Task: estimate the HSE06 result for CsNaSe (P4/nmm).
Answer: calculated band gap 3.0 eV

Q: What does HSE06 give for cubic ordered Sn0.125Ge0.875F4 (I-43m)?
A: The calculated band gap is 7.2 eV.

Q: What does r2SCAN give for monoclinic Be2Ge2AsP3 (C2)?
A: The calculated band gap is 1.0 eV.

Task: estimate the HSE06 result for orthorhombic HgZnAsBr (Pmma).
Answer: calculated band gap 2.3 eV

Q: What does HSE06 give for WSi15N32 (R-3)?
A: The calculated band gap is 1.7 eV.

Task: estimate the r2SCAN result for tetragonal VFe3Ni12 (P4/mmm).
Answer: calculated band gap 0.0 eV

Q: What does HSE06 give for YSc3O6 (P21/m)?
A: The calculated band gap is 4.3 eV.

Q: What does HSE06 give for tetragonal Ra2AuScO4 (P4/mmm)?
A: The calculated band gap is 3.2 eV.

Task: estimate the HSEsol result for monoclinic TlLaP2S6 (P21/c).
Answer: calculated band gap 3.5 eV

Q: What does r2SCANh give for monoclinic Ca7Sn16NbO32 (Cm)?
A: The calculated band gap is 1.3 eV.

Task: estimate the HSE06 result for triclinic Ag(C4H6N2S)(NO3) (P-1).
Answer: calculated band gap 4.2 eV

Q: What does r2SCAN+rVV10 give for antifluorite lithium telluride (nonmagnetic calculation)?
A: The calculated band gap is 2.9 eV.

Task: estimate the HSE06 result for Ga(IO3)3 (P63).
Answer: calculated band gap 4.9 eV
When it is measured, the optical gap is 3.94 eV (at an unstated temperature, by optical measurement).

Q: What does HSE06 give for rhombohedral GaGeSe (R-3m)?
A: The calculated band gap is 1.0 eV.

Task: estimate the HSE06 result for monoclinic NaSrYWO6 (P21).
Answer: calculated band gap 4.5 eV

Q: What does r2SCAN0 give for Ca23CrZr4O32 (P2/m)?
A: The calculated band gap is 4.5 eV.

Q: What does r2SCAN give for rhombohedral Er4Ni15BeIn4 (R3m) (nonmagnetic calculation) (remark: 4f levels left out)?
A: The calculated band gap is 0.0 eV.

Task: estimate the DD-RSH-CAM with spin-orbit coupling result for tetragonal ordered Mg0.75Hg0.25Te (I-42m).
Answer: calculated band gap 2.5 eV

Task: estimate the r2SCAN+rVV10 result for Cu2HfGa (P63/mmc).
Answer: calculated band gap 0.0 eV

Task: estimate the DD-r2SCANH with spin-orbit coupling result for triclinic ordered Hf0.5Ti0.5O2 (P-1).
Answer: calculated band gap 5.4 eV
When Hf0.5Ti0.5O2 (orthorhombic, Pbcn) is measured, the optical gap is 3.42 eV (film, as deposited, indirect allowed transition, XPS Hf:Ti 0.48:0.52, optical absorption).

Task: estimate the HSE06 result for cubic ordered MgSe0.875S0.125 (F-43m).
Answer: calculated band gap 3.6 eV

Task: estimate the HSE06+D3 result for trigonal Na2GeTeO6 (P-31c).
Answer: calculated band gap 5.2 eV

Task: estimate the r2SCAN0 result for Ba15YbHf16O48 (Cm).
Answer: calculated band gap 3.6 eV

Task: estimate the G0W0 with spin-orbit coupling result for cubic ordered Mg0.25Zn0.75Se (P-43m).
Answer: calculated band gap 2.9 eV

Task: estimate the r2SCAN result for tetragonal zirconium germanate (ZrGeO4) (I41/amd).
Answer: calculated band gap 5.1 eV

Q: What does r2SCAN+rVV10 give for orthorhombic Rb2AuSb (Cmcm)?
A: The calculated band gap is 1.4 eV.

Task: estimate the TASK result for Lu15BiV16O64 (I-4m2).
Answer: calculated band gap 3.5 eV

Q: What does HSE06 give for trigonal tungsten hexaazide (W(N3)6) (P-3)?
A: The calculated band gap is 2.7 eV.

Task: estimate the HSE06 result for monoclinic Na2Mg3F8 (C2/m).
Answer: calculated band gap 9.1 eV

Q: What does r2SCANh give for monoclinic BiCu8In7Se8S8 (C2)?
A: The calculated band gap is 1.0 eV.

Q: What does HSE06 give for monoclinic Lu31YO32(O2)16 (Cm)?
A: The calculated band gap is 5.9 eV.

Q: What does HSE06 give for tetragonal KGaTe2 (I-42d)?
A: The calculated band gap is 2.2 eV.